Computed values

## zincblende CuI
SCAN results
calculated band gap: 1.64 eV
expt.: band gap = 2.95 eV (sphalerite, 298 K, direct)

## cubic CdF₂, (111) surface, 12.5 Å slab
revTPSS results
remark: doubtful: it includes the strain energy of another functional's geometry
surface energy: 0.32 J/m²

## O₄Sn₃Zn (Pmm2), nanosheet, 2-layer-thick film
PBE0@PBE results
calculated band gap: 2.46 eV

## CaY2Te2Se2 (P2/m), As substituting for Se, 1 in 8
DFT-PBEsol results
substitution energy: 2.52 eV

## Co₄MoTa (F-43m), neutral V_Co center, 24-atom supercell
DFT-PBEsol results
remark: doubtful
density of states within about 0.4 eV of the Fermi level: 1.566 states/eV per atom
spin polarisation near the Fermi level: -1.93 %
net spin moment of the cell: 1.305 μB
largest spin moment on one atom: 0.724 μB

## pyrite-type NiS2 (Pa-3), neutral S vacancy, 24-atom cell
DFT-PBEsol results
mean outward shift of the defect site's first shell of neighbours: 0.070 Å
largest shift of a host atom: 0.121 Å

## AgBiIP (R3m)
DFT (r2SCAN) results
remark: doubtful: it includes the strain energy of another functional's geometry
energy of formation: -0.08 eV per atom

## BiNb₂O₁₀Ta (Amm2), Sn_Nb center (site 1 of 2), 1 out of 4
hybrid DFT (HSE06) results
calculated gap between filled and empty levels: 0.632 eV
net spin moment of the cell: 1 μB
largest spin moment on one atom: 0.230 μB

## Al3GaSb4 (P-43m)
PET-MAD-S 1.6+D3(BJ) (machine-learned potential) results
volume: 28.9 Å³ per atom

## MgZnCl4 (C2/m), sheet, 1 layer
DFT (LDA) results
cleavage energy: 0.16 J/m²

## wurtzite GaAs (P63mc), (11-20) surface, 12.0 Å film
DFT-PBEsol results
ionization potential: 5.03 eV
expt.: GaAs (F-43m): ionisation energy = 5.56 eV

## Mg2CdZn2Te5 (Imm2)
hybrid DFT (HSE06) results
calculated smallest direct gap: 2.233 eV

## C₃Hf₂Ti (Cmmm), (010) surface, 20.3 Å slab
DFT (r2SCAN) results
work function: 4.29 eV

## C54 Si₂Ti (Fddd)
DFT-PBE results
energy of formation: -0.55 eV per atom
expt.: formation enthalpy = -170.9 kJ/mol, or -0.5904 eV/atom (powder, high-temperature calorimetry)

## C₂NTi₂V (I4mm)
DFT-PBEsol results
energy of formation: -1.13 eV per atom

## Au₆MoPt₆W₃ (I4mm)
EAM (force field) results
bulk modulus: 185 GPa

## Al₃Ti (C2/m), Sc_Ti center, 1 out of 6
PW91 results
density of states within about 0.4 eV of the Fermi level: 0.590 states/eV per atom

## BiSbSeTe₂ (R3m), nanosheet, 2-layer-thick film
PBE+D3(BJ) results
remark: doubtful
electron affinity: 4.56 eV

## Bi₃SbSe₃Te₃, Br_Se center (next to 3 Bi) in a sheet, 1 out of 6
DFT (LDA) results
remark: doubtful
net spin moment of the cell: 0.000 μB
largest spin moment on one atom: 0.000 μB

## N₃TiVZr (P3m1), neutral v_N center (next to 3 V and 3 Zr), 24-atom host supercell, chemical potentials taken from the elemental phases
TPSS results
remark: doubtful: it includes the strain energy of another functional's geometry
defect formation energy: 2.06 eV

## Ge₃N₈Si₃ (P-6)
B3LYP results
calculated widest gap near the Fermi level: 5.212 eV
calculated gap between filled and empty levels: 5.212 eV

## AlInSTe₂, I_Te center (6-fold site) in a sheet, 7.14% I doping
DFT-PBE results
height between the outermost atoms: 6.815 Å
mean distance from the doped site to its 6 nearest neighbours: 3.163 Å
change in area per atom: 0.568 %

## AlCl₂CrO₂ (Pmm2), N_O center (site 2 of 2), 25% N doping
PBE+D3(BJ) results
net spin moment of the cell: 5 μB
largest spin moment on one atom: 2.396 μB

## Ga₂Li₃ (R-3m), (0001) surface, 9.2 Å slab
PET-OMAD-S (machine-learned potential) results
surface energy: 1.76 J/m²

## NbTe₄W (Cm), nanosheet, 4-layer-thick film
DFT (r2SCAN) results
density of states within about 0.2 eV of the Fermi level: 0.450 states/eV per atom

## Sn2GeSi (R3m), (11-20) surface, 4.2 Å film, hydrogen-capped
DFT (LDA) results
surface energy relative to the bulk and H2 molecules: 0.168 J/m²

## sphalerite (SZn), (110) surface, 13.3 Å slab
DFT (LDA) results
remark: doubtful: it includes the strain energy of another functional's geometry
surface energy: 0.66 J/m²

## Ge4SSe2Te (Pm)
r2SCAN+rVV10 results
lattice constant a: 4.585 Å
lattice constant b: 3.841 Å
lattice constant c: 10.97 Å

## HfO₆Sr₂Zr (P4/mmm)
DFT-PBEsol results
bulk modulus: 170 GPa

## B20 GeRu, neutral V_Ge center, 32-atom supercell
DFT-PBE results
mean outward shift of the defect site's first shell of neighbours: -0.054 Å
largest shift of a host atom: 0.138 Å

## CdSe₂Zn (Cm), (010) surface, 8.3 Å slab
DFT (LDA) results
ionization potential: 5.96 eV

## S₂Se₂TaW (Pm), nanosheet, 2-layer-thick film
DFT-PBE results
remark: doubtful
work function: 5.49 eV